First-principles data

| formula | space group | method | cell volume per atom [Å³ per atom] | measured |
|---|---|---|---|---|
| cubic CsPbBr3 | Pm-3m | DFT (LDA) | 38.7 | volume = 40.45 Å³/atom (diffraction) |